First-principles data

AlCHfW (R3m, rhombohedral) | DFT-PBE | lowest optical-branch frequency at the BZ center (negative for an imaginary mode): 122.2 cm-1
Co11Rh (Pmm2, orthorhombic) | MACE-MPA-0 (machine-learned potential) (remark: without LO-TO splitting) | top zone-centre optical mode: 279 cm-1
NbO5V (Cm, monoclinic) | GW (G₀W₀@PBE) | calculated band gap Eg: 3.25 eV
WGa2B2 (Imm2) | DFT (r2SCAN) (remark: doubtful) | N(E) within ~0.2 eV of EF: 0.060 states/eV per atom
CuO2Zn (P3m1, trigonal), at 10 GPa | DFT-PBEsol | N(E) within ~0.4 eV of EF: 0.557 states/eV per atom
Au4BrN (P-43m, cubic) | hybrid DFT (HSE06) | calculated smallest valence-to-conduction band gap at the same k-point: 1.853 eV
Al2Ga2O8Si (Cm, monoclinic), -0.75% biaxial strain parallel to (001) | MACE-MPA-0+D3(BJ) (machine-learned potential) | E(ε) − E(0): 1.234 meV/atom | half-trace of the in-plane stress tensor (compression negative): -2.598 GPa
HfO3Pb (P4mm, tetragonal), +1.6% [001] uniaxial strain | PET-OMat-S (machine-learned potential) | E(ε) − E(0): 1.418 meV/atom | stress along the uniaxial loading direction (positive for tension): 1.808 GPa
GeS3SeSn (P3m1, trigonal), -4.5% biaxial strain parallel to (0001) | PET-MAD-S 1.6+D3(BJ) (machine-learned potential) | E(ε) − E(0): 50.82 meV/atom | half-trace of the in-plane stress tensor (compression negative): -8.824 GPa
ordered FeS0.5Se0.5 (P-6m2, hexagonal), at 4 GPa | WC | N(E) within ~0.2 eV of EF: 0.937 states/eV per atom | Fermi-surface average of vF: 2.714 10⁵ m/s
Ga4Mo (Immm, orthorhombic), at 2 GPa | PET-OMat-S (machine-learned potential) | V/N: 17.3 Å³ per atom
AgCuSn2 (P-6m2) | PET-OMat-S (machine-learned potential) | lowest optical-branch frequency at the BZ center (negative for an imaginary mode): 49.41 cm-1
Mn3NSn (P-4m2, tetragonal) | optB88-vdW | enthalpy of formation: -0.26 eV atom⁻¹
2H-AlN, +1.6% [11-20] uniaxial strain | HSE06@PBE | calculated smallest valence-to-conduction band gap at the same k-point: 5.414 eV [experiment: unstrained AlN (P63mc): band gap 6.02 eV]
I6PbRb2Sn (P4/mmm, tetragonal) | DFT-PBEsol (remark: without LO-TO splitting) | top zone-centre optical mode: 122 cm-1
PbRu4Si3 (R3, rhombohedral) | DFT (r2SCAN) | density ρ: 9.857 g cm⁻³ | mean nearest-neighbor separation: 2.443 Å | unit-cell parameter a: 6.789 Å | lattice constant c: 8.808 Å | avg. NN distance at the Pb site (13 neighbors): 2.868 Å
TiO2 (P3121), +0.5% uniaxial strain along [11-20] | DFT (r2SCAN) | average electron effective mass: 1.21 m_e [experiment: unstrained TiO2 (anatase, I41/amd): electron mass 1 m_e (approximate)]
BaHf2O6Sr (R3m, rhombohedral) | DFT-PBE (remark: doubtful) | average electron effective mass: 0.48 m_e
AsBrV (Cmmm, orthorhombic) | DFT (r2SCAN) | net magnetization: 0.09 μB per atom
Nb2Se3 (P21/m, monoclinic), -2.4% [100] uniaxial strain | DFT-PBE | unit-cell parameter a: 6.482 Å | b-axis length: 3.454 Å | lattice constant c: 9.350 Å | density ρ: 6.899 g cm⁻³ | mean nearest-neighbor separation: 2.584 Å | shortest Se–X distance (X in the first shell): 2.519 Å [experiment: Nb2Se3 (P21/m): a = 6.503, b = 3.434, c = 9.215 Å (diffraction, on the paper's own axes); unstrained Nb2Se3 (Mo2S3 type, P21/m): density 7.012 g/cm³ (X-ray density, X-ray diffraction)]
LiPt7 (Fm-3m) | GFN1-xTB (tight binding) | B0: 177 GPa
zinc-blende GaSb (F-43m) | PET-MAD-S 1.6 (machine-learned potential) | V/N: 28.9 Å³ per atom
BInSb2 (R3m, rhombohedral) | PET-OMat-S (machine-learned potential) | lowest optical-branch frequency at the BZ center (negative for an imaginary mode): 36.04 cm-1
spinel Sn3N4 (Fd-3m) | RPBE (remark: doubtful: it includes the strain energy of another functional's geometry) | enthalpy of formation: 0.41 eV atom⁻¹
Fe2Ni (P-3m1, trigonal) | MACE-MPA-0 (machine-learned potential) | V/N: 11.7 Å³ per atom
Co2LiO2S2 (Cm, monoclinic), +2.4% biaxial strain parallel to (001) | DFT-PBEsol | unit-cell parameter a: 10.54 Å | b-axis length: 6.206 Å | lattice constant c: 6.286 Å | density ρ: 4.395 g cm⁻³ | mean nearest-neighbor separation: 1.980 Å | shortest S–X distance (X in the first shell): 2.181 Å
CrO9Re2 (P4/mmm, tetragonal) | MACE-MPA-0 (machine-learned potential) (remark: without LO-TO splitting) | top zone-centre optical mode: 846 cm-1
SrIn2TiO6 (R32) | PET-OMat-S (machine-learned potential) | V/N: 13.9 Å³ per atom
Au3Pd2Pt2Rh (P2/m, monoclinic), -1% biaxial strain parallel to (001) | DFT-PBE (remark: doubtful: the k-mesh, or the interpolation on it, may be too coarse) | net magnetization: 0.11 μB per atom
ZrTi3Si4 (Cc), +1.5% biaxial strain in the (001) plane | DFT-PBE | N(E) within ~0.4 eV of EF: 0.428 states/eV per atom | E(ε) − E(0): 6.482 meV/atom | half-trace of the in-plane stress tensor (compression negative): 4.278 GPa
wurtzite GaN, (0001) plane strained biaxially by +3.6%, remaining dimensions unchanged | DFT-PBE (remark: without LO-TO splitting) | top zone-centre optical mode: 613 cm-1 [experiment: unstrained GaN (P63mc): highest zone-centre phonon 692 cm⁻¹ (300 K, inelastic x-ray scattering)]
CsNbSe3 (Pm-3m) | AM05 | calculated band gap Eg: 0.00 eV